Simulation summary

DFT-HSE06 predicts that InBaCsTe₃ (space group Cmcm) has a computed band gap of 1.5 eV.
DFT-r2SCAN predicts that NbRhO₄ (space group P-1) has a density of 6.43 g/cm³, an energy above competing phases of 36 meV/atom and a cohesive energy of 5.91 eV/atom.
DFT-PBE gives Ba₂SiO₄ (barium orthosilicate) (space group P2₁/m) a net magnetic moment of 0.0 μB/atom.
DFT-r2SCAN gives AlGa₂Ru₃ (space group P4/mmm) a formation energy of -0.5 eV/atom.
DFT-r2SCAN gives C15 Ni₂Ca a volume of 15 Å³/atom.
DFT-r2SCAN gives Al₅Mo (space group P6₃22) a shear modulus of 106 GPa and a Young's modulus of 252 GPa.
DFT-r2SCAN gives IrCeSi₂ (space group Cmcm) a formation energy of -1.0 eV/atom.
r²SCAN+rVV10 predicts that CoMnP (space group P4/nmm) has a volume of 12 Å³/atom. When CoMnP (Pnma) is measured, the volume is 11.64 Å³/atom (diffraction).
r²SCAN+rVV10 gives NbOBrF₂ (space group Pc) a formation energy of -2.7 eV/atom.
DFT-r2SCAN predicts that Ca2Zr3O8 (space group R-3m) has a density of 4.27 g/cm³, an energy above competing phases of 72 meV/atom and a cohesive energy of 6.94 eV/atom.
DFT-r2SCAN gives Ti₂La₃N₅I₂ (space group I4/mmm) a computed least direct gap of 1.49 eV.
r²SCAN+rVV10 predicts that antifluorite potassium sulfide has a computed least direct gap of 2.91 eV.
DFT-r2SCAN predicts that ThCuRbS₃ (space group Pnma) has a density of 5.63 g/cm³, an energy above competing phases of 61 meV/atom and a cohesive energy of 4.88 eV/atom.
DFT-r2SCAN gives Fe₂As (diiron arsenide) (space group Amm2) a volume of 13 Å³/atom. When Fe2As (P4/nmm) is measured, the volume is 13.10 Å³/atom (diffraction).
r²SCANh predicts that Si₂SeS₃ (space group P2₁) has a computed band gap of 4.0 eV.
r²SCAN+rVV10 predicts that Ta₂CS (space group P6₃/mmc) has a formation energy of -0.8 eV/atom.
r²SCAN+rVV10 gives SnHgBa (space group P6₃/mmc) a shear modulus of 26 GPa and a Young's modulus of 65 GPa.
DFT-r2SCAN gives SrCaRu4As4 (space group P4/mmm) a net magnetic moment of 0.0 μB/atom.
HSEsol predicts that Be₂Na₂AsP (space group P4mm) has a volume of 16 Å³/atom.
DFT-PBE predicts that AgCsCl₂ (space group Fddd) has a density of 3.74 g/cm³, an energy above competing phases of 11 meV/atom and a cohesive energy of 2.78 eV/atom.
DFT-r2SCAN gives CuAu-ordered copper aluminum diselenide a density of 4.78 g/cm³, an energy above competing phases of 12 meV/atom and a cohesive energy of 3.88 eV/atom. Experimentally, CuAlSe2 (chalcopyrite, I-42d) has a density of 4.7 g/cm³.
DFT-r2SCAN gives PtPd₂GdB (space group P4mm) a density of 12.02 g/cm³, a cohesive energy of 5.63 eV/atom and a states at Fermi level of 0.16 per eV per atom.
r²SCAN+U gives Ag3U4O13 (space group Amm2) a volume of 17 Å³/atom.
DFT-r2SCAN predicts that CoNa₅O₄ (space group C2) has a formation energy of -1.4 eV/atom.